Calculated properties

| Compound | Symmetry | lab value | Theory | V/N [Å³/atom] |
|---|---|---|---|---|
| BaPdSe2O6 | C2/c | - | MACE-MPA-0 (machine-learned potential) | 17.8 |
| cubic CsHgCl3 | - | volume = 32.20 Å³/atom (diffraction) | HSE06 | 30.5 |